Within DFT (r2SCAN), BOF (space group Pnma) is found to have a computed smallest valence-to-conduction band separation at the same k-point of 7.91 eV. W<sub>4</sub>Ta<sub>2</sub>Er<sub>4</sub>TlRbO<sub>24</sub> (space group P2<sub>1</sub>) was studied in PBE0 (remark: 4f levels left out), where its computed smallest valence-to-conduction band separation at the same k-point equals 6.56 eV. When Al2SiO5 (Pnnm) is measured, the band gap is 9.2 eV (andalusite, 300 K, normal-incidence specular reflectance). Within hybrid DFT (HSE06), andalusite (Al<sub>2</sub>SiO<sub>5</sub>) is found to have a computed smallest valence-to-conduction band separation at the same k-point of 6.83 eV. ordered CsW<sub>3</sub>Br<sub>1.5</sub>Cl<sub>5.5</sub> (space group R3) was studied in hybrid DFT (HSE06), where its computed smallest valence-to-conduction band separation at the same k-point equals 4.28 eV and its computed band gap including spin-orbit coupling equals 4.01 eV. Ga<sub>3</sub>La<sub>2</sub>KGe<sub>5</sub>As<sub>4</sub>O<sub>2</sub> (space group P2<sub>1</sub>/m) was studied in hybrid DFT (HSE06), where its computed smallest valence-to-conduction band separation at the same k-point equals 0.70 eV, its D<sub>calc</sub> equals 5.23 g/cm³ and its energy above the lowest-energy combination of other phases equals 1 meV atom⁻¹. Within hybrid DFT (HSE06), gadolinium copper oxide (GdCuO<sub>2</sub>) (space group I4<sub>1</sub>/amd) is found to have a computed smallest valence-to-conduction band separation at the same k-point of 3.08 eV and a computed band gap including spin-orbit coupling of 3.06 eV. MoB<sub>2</sub>S<sub>4</sub> (space group P-6m2) was studied in hybrid DFT (HSE06), where its computed smallest valence-to-conduction band separation at the same k-point equals 2.49 eV and its computed band gap including spin-orbit coupling equals 2.01 eV. Within hybrid DFT (HSE06), neodymium selenide (NdSe<sub>2</sub>) (space group P2<sub>1</sub>/c) (remark: 4f levels left out) is found to have a computed smallest valence-to-conduction band separation at the same k-point of 1.21 eV and a computed band gap including spin-orbit coupling of 0.42 eV. CdZn3(CN2)4 (space group C2) was studied in hybrid DFT (HSE06), where its computed smallest valence-to-conduction band separation at the same k-point equals 4.07 eV. Within hybrid DFT (HSE06), copper zinc scandium oxide (CuZn<sub>2</sub>ScO<sub>4</sub>) (space group P-3m1) is found to have a computed smallest valence-to-conduction band separation at the same k-point of 3.49 eV. GaLiGe<sub>2</sub>N<sub>4</sub> (space group Pmn2<sub>1</sub>) was studied in hybrid DFT (HSE06), where its computed smallest valence-to-conduction band separation at the same k-point equals 3.63 eV, its computed band gap including spin-orbit coupling equals 3.63 eV, its D<sub>calc</sub> equals 5.28 g/cm³ and its energy above the lowest-energy combination of other phases equals 4 meV atom⁻¹. Within hybrid DFT (HSE06), Pa<sub>2</sub>Si<sub>2</sub>O<sub>9</sub> (space group Pmmn) is found to have a computed smallest valence-to-conduction band separation at the same k-point of 5.11 eV. Within hybrid DFT (HSE06), SiSF8 (space group P21/m) is found to have a computed smallest valence-to-conduction band separation at the same k-point of 7.72 eV. KHg2AlTe4 (space group I222) was studied in hybrid DFT (HSE06), where its computed smallest valence-to-conduction band separation at the same k-point equals 1.97 eV. Within r2SCAN+U, TlBaCuO2 (space group Pnma) is found to have a computed smallest valence-to-conduction band separation at the same k-point of 2.18 eV and a computed band gap including spin-orbit coupling of 1.84 eV. Bi<sub>14</sub>O<sub>24</sub>S (space group Cm) was studied in hybrid DFT (HSE06), where its computed smallest valence-to-conduction band separation at the same k-point equals 4.08 eV, its computed band gap including spin-orbit coupling equals 3.66 eV, its D<sub>calc</sub> equals 8.31 g/cm³ and its energy above the lowest-energy combination of other phases equals -18 meV atom⁻¹. When InTlS2 (monoclinic layered, C2/c) is measured, the smallest direct gap is 2.28 eV (300 K, optical measurements). Within hybrid DFT (HSE06), TlSe-type InTlS<sub>2</sub> is found to have a computed smallest valence-to-conduction band separation at the same k-point of 1.40 eV. Within hybrid DFT (HSE06), zirconium ruthenium selenide (ZrRuSe) (space group F-43m) is found to have a computed smallest valence-to-conduction band separation at the same k-point of 0.59 eV. ordered RbNaSnSbBr<sub>0.5</sub>Cl<sub>0.5</sub> (space group R3m) was studied in HSE06+D3, where its computed smallest valence-to-conduction band separation at the same k-point equals 1.78 eV, its D<sub>calc</sub> equals 4.30 g/cm³ and its energy above the lowest-energy combination of other phases equals 39 meV atom⁻¹. FeLiKRbF<sub>6</sub> (space group F-43m) was studied in DFT (r2SCAN), where its computed smallest valence-to-conduction band separation at the same k-point equals 2.70 eV. Within hybrid DFT (HSE06), PdCuBrCl<sub>3</sub> (space group Pbam) is found to have a computed smallest valence-to-conduction band separation at the same k-point of 2.44 eV. In the lab, WO3 (P21/c) shows a smallest direct gap of 3.5 eV (direct optical gap, photoelectrochemical). Within DFT (r2SCAN), monoclinic WO<sub>3</sub> (space group P2<sub>1</sub>/c) (no spin) is found to have a computed smallest valence-to-conduction band separation at the same k-point of 2.20 eV. Within DFT (r2SCAN), LuCu6Ta7O22 (space group C2) is found to have a computed smallest valence-to-conduction band separation at the same k-point of 1.67 eV. AlGe<sub>2</sub>Te (space group P-3m1) was studied in hybrid DFT (HSE06), where its computed smallest valence-to-conduction band separation at the same k-point equals 1.19 eV and its computed band gap including spin-orbit coupling equals 1.11 eV. thallium silver scandium telluride (TlAgSc<sub>2</sub>Te<sub>4</sub>) (space group Cmcm) was studied in hybrid DFT (HSE06), where its computed smallest valence-to-conduction band separation at the same k-point equals 0.98 eV. SrBa<sub>2</sub>TeO<sub>6</sub> (space group R-3) was studied in hybrid DFT (HSE06), where its computed smallest valence-to-conduction band separation at the same k-point equals 5.54 eV, its computed band gap including spin-orbit coupling equals 5.38 eV, its D<sub>calc</sub> equals 6.15 g/cm³ and its energy above the lowest-energy combination of other phases equals -42 meV atom⁻¹. Within hybrid DFT (HSE06), AlSnGeSb (space group R3m) is found to have a computed smallest valence-to-conduction band separation at the same k-point of 0.71 eV. Within r2SCAN+rVV10, sodium cadmium tin sulfide (Na<sub>2</sub>CdSnS<sub>4</sub>) (space group Pmn2<sub>1</sub>) is found to have a computed smallest valence-to-conduction band separation at the same k-point of 2.11 eV. Experimentally, YBiO3 (defective fluorite-type cubic, Fm-3m) has a smallest direct gap of 3.6 eV (film, spectroscopic ellipsometry and optical transmission). YBiO3 (space group Pnma) was studied in HSE06+D3, where its computed smallest valence-to-conduction band separation at the same k-point equals 3.77 eV, its D<sub>calc</sub> equals 8.40 g/cm³ and its energy above the lowest-energy combination of other phases equals 90 meV atom⁻¹. Within hybrid DFT (HSE06), RbBaIn<sub>2</sub>P<sub>3</sub>O<sub>12</sub> (space group P2<sub>1</sub>3) is found to have a computed smallest valence-to-conduction band separation at the same k-point of 5.66 eV, a D<sub>calc</sub> of 4.58 g/cm³ and an energy above the lowest-energy combination of other phases of -1 meV atom⁻¹. Within hybrid DFT (HSE06), zirconium tantalum oxide (Zr<sub>2</sub>Ta<sub>2</sub>O<sub>9</sub>) (space group P2/m) is found to have a computed smallest valence-to-conduction band separation at the same k-point of 4.96 eV. CaB2C4 (space group Ama2) was studied in DFT (r2SCAN), where its computed smallest valence-to-conduction band separation at the same k-point equals 0.19 eV.